{"formula": "tetragonal Ca2Pd4Ge3Si", "sg": "P-4m2, #115", "case": "neutral germanium on the calcium site, 30-atom cell, μi = μi(pure element)", "xc": "r2SCAN", "formation energy [eV]": 3.55}
{"formula": "rhombohedral lead tin sulfide (PbSnS2)", "sg": "R-3m, #166", "case": "indium-for-tin substitution, substitution level 1/7", "xc": "PET-OMAD-S (machine-learned potential)", "energy of substitution [eV]": 0.08}
{"formula": "tetragonal Co-Pt-Ni compound Co2PtNi2", "sg": "I4/mmm, #139", "xc": "EAM (force field)", "cell volume per atom [Å^3/atom]": 11.6}
{"formula": "trigonal Cd3Zn3SSe5", "sg": "P3m1, #156", "case": "neutral vacancy on the selenium sublattice (site 3 of 5), 36-atom supercell", "xc": "r2SCAN", "mean outward relaxation of the nearest neighbours around the defect [Å]": -0.351, "largest atomic shift in the host crystal [Å]": 0.593}
{"formula": "rhombohedral manganese platinum oxide (MnPt3O8)", "sg": "R-3m, #166", "case": "2D form, number of layers: 1", "xc": "LDA", "remark": "not the ground state", "maximum atom-resolved spin moment [Bohr magnetons]": 2.524}
{"formula": "triclinic K3ReC4N4O2", "sg": "P-1, #2", "case": "neutral vacancy on the carbon sublattice (site 2 of 2), 28-atom cell, μi = μi(pure element)", "xc": "r²SCAN+rVV10", "formation energy [eV]": 1.50}
{"formula": "trigonal Ti-Ta-Nb-Ru compound Ti3TaNb2Ru6(10-10) surface", "sg": "P-3m1, #164", "case": "film thickness 7.6 Å", "xc": "PBEsol", "near-Fermi-level density of states (DOS, window half-width ≈ 0.2 eV) [states/eV per atom]": 0.759}
{"formula": "rhombohedral cadmium indium oxide (Cd2In2O5)", "sg": "R3m, #160", "case": "neutral vacancy on the indium sublattice (5-fold site), 36-atom supercell", "xc": "DD-r²SCANH", "net μ_spin per cell [Bohr magnetons]": 3, "maximum atom-resolved spin moment [Bohr magnetons]": 0.840}
{"formula": "InGa3P2As2", "sg": "P3m1", "case": "neutral P vacancy (next to 1 Ga and 3 In), 32-atom cell", "xc": "B3PW91", "remark": "doubtful", "net μ_spin per cell [Bohr magnetons]": 0.500, "maximum atom-resolved spin moment [Bohr magnetons]": 0.064}
{"formula": "WMoAl2N4", "sg": "P3m1", "case": "C substituting for N (next to 4 Al), 1 in 16", "xc": "PBEsol", "calculated highest occupied to lowest unoccupied eigenvalue gap [eV]": 0.000}
{"formula": "KGeVCl6", "sg": "P312", "xc": "r2SCAN", "remark": "doubtful", "mh* (harmonic average over directions) [mₑ]": 3.172}
{"formula": "trigonal Pt-Au-Ag compound Pt2AuAg3", "sg": "P-3m1, #164", "xc": "r2SCAN", "near-Fermi-level density of states (DOS, window half-width ≈ 0.4 eV) [states/eV per atom]": 0.363}
{"formula": "tetragonal La-Ag-Cu compound La5Ag4Cu", "sg": "P4/mmm, #123", "xc": "HSE06", "remark": "doubtful: it includes the strain energy of another functional's geometry", "ΔHf [eV per atom]": -0.25}
{"formula": "tetragonal Mn-Co-Ga compound MnCo3Ga4", "sg": "P4/mmm, #123", "xc": "r2SCAN", "remark": "doubtful", "cell length a [Å]": 2.887, "c-axis length [Å]": 11.70}
{"formula": "tetragonal Cu2PSe4(101) surface", "sg": "I-42m, #121", "case": "film thickness 4.8 Å", "xc": "r2SCAN", "⟨dNN⟩ [Å]": 2.248, "separation of the film's two opposite outermost atomic planes [Å]": 3.488, "minimum nearest-neighbour distance [Å]": 2.184}
{"formula": "tetragonal SrS3 (strontium trisulfide)", "sg": "P-421m, #113", "case": "(100) surface, film thickness 6.7 Å", "xc": "LDA", "electron affinity (EA) [eV]": 4.12}
{"formula": "tetragonal Ti-In-Bi compound Ti5In2Bi(100) surface", "sg": "I4/mmm, #139", "case": "film thickness 4.2 Å", "xc": "vdW-DF3-opt2", "remark": "doubtful: it includes the strain energy of another functional's geometry", "specific surface energy [J m⁻²]": 1.41}
{"formula": "tetragonal hafnium nickel silicide (HfNi2Si2)", "sg": "I4/mmm, #139", "case": "lithium-for-nickel substitution, substitution level 1/10", "xc": "r2SCAN", "energy of substitution [eV]": 0.92}
{"formula": "GeGaSbSe", "case": "gold-for-germanium substitution in a sheet, substitution level 1/9", "xc": "r²SCAN+D3(BJ)-ATM", "remark": "doubtful", "work function [eV]": 4.90}
{"formula": "orthorhombic Sc-Ta-Co-Bi compound ScTaCo2Bi2(110) surface", "sg": "Pmn21, #31", "case": "film thickness 7.7 Å", "xc": "HSE03+SOC", "electron affinity (EA) [eV]": 3.50}
{"formula": "rhombohedral BaGe7P12", "sg": "R-3, #148", "case": "tin-for-germanium substitution (6-fold site), substitution level 1/14", "xc": "optB88-vdW", "remark": "doubtful: it includes the strain energy of another functional's geometry", "energy of substitution [eV]": -0.19}
{"formula": "orthorhombic Ca-Y-Rh-Ga compound CaYRhGa", "sg": "Amm2, #38", "xc": "rVV10", "near-Fermi-level density of states (DOS, window half-width ≈ 0.4 eV) [states/eV per atom]": 0.704}
{"formula": "monoclinic Pt-Al-In compound Pt4Al5In", "sg": "Cm, #8", "xc": "HSE06", "calculated VBM–CBM gap [eV]": 0.00}
{"formula": "AlB2-type HfB2", "sg": "P6/mmm", "case": "Zr substituting for Hf, 1 in 8", "xc": "MS-PBEl", "remark": "doubtful: it includes the strain energy of another functional's geometry", "energy of substitution [eV]": 0.01}
{"formula": "monoclinic Sr3CaPd4Cu2Ge6", "sg": "Cm, #8", "xc": "PET-OMat-S (machine-learned potential)", "isotropic shear modulus μ (Hill approximation) [GPa]": 26.09, "VRH Young's modulus [GPa]": 68.83, "highest Γ-point phonon frequency of the simulation cell [cm-1]": 220.8, "alloy formation enthalpy from the Amm2 parent compounds Ca2Pd2CuGe3 and Sr2Pd2CuGe3 [meV/atom]": 0.056, "Poisson's ratio from the Hill-averaged bulk and shear moduli": 0.319, "polycrystalline P-wave velocity [km s⁻¹]": 3.929}
{"formula": "tetragonal Ca-Zr-Ir compound CaZrIr2(110) surface", "sg": "P4/mmm, #123", "case": "film thickness 4.5 Å", "xc": "r²SCAN+SOC", "near-Fermi-level density of states (DOS, window half-width ≈ 0.2 eV) [states/eV per atom]": 0.682}
{"formula": "tetragonal Ti2RhPtCu2Al2", "sg": "P-4m2, #115", "case": "gallium-for-platinum substitution, substitution level 1/4", "xc": "r2SCAN", "cell length a [Å]": 4.297, "c-axis length [Å]": 6.095, "average distance from the dopant site to its 8 nearest neighbors [Å]": 2.676, "ΔV_atom/V_atom [%]": 0.163}
{"formula": "trigonal magnesium cadmium zinc oxide (Mg2CdZn5O8)", "sg": "P3m1, #156", "case": "neutral vacancy on the cadmium sublattice, 64-atom supercell", "xc": "r²SCAN-L", "remark": "doubtful: the moment doesn't fit the electron count, so bands are partly filled on this k-mesh", "net μ_spin per cell [Bohr magnetons]": 1.679, "maximum atom-resolved spin moment [Bohr magnetons]": 0.622}
{"formula": "InCrGaF6", "sg": "C2", "case": "neutral F vacancy (site 3 of 3), 27-atom cell", "xc": "r2SCAN", "net μ_spin per cell [Bohr magnetons]": 11, "maximum atom-resolved spin moment [Bohr magnetons]": 3.304}
{"formula": "trigonal PbSi5Ge6", "sg": "P3m1, #156", "case": "neutral lead on the silicon site (site 4 of 5), 36-atom supercell", "xc": "PBEsol", "near-Fermi-level density of states (DOS, window half-width ≈ 0.4 eV) [states/eV per atom]": 0.177}
{"formula": "monoclinic SrIn2O4 (strontium indium oxide)", "sg": "P21/m, #11", "xc": "SevenNet-0 (machine-learned potential)", "cell volume per atom [Å^3/atom]": 15.3, "lab value": "SrIn2O4 (Pnma): volume 13.10 Å³/atom (diffraction)"}
{"formula": "trigonal barium magnesium hydride (Ba2MgH6)", "sg": "P-3m1, #164", "xc": "r²SCAN+D3(BJ)", "median optical transition energy [eV]": 6.562}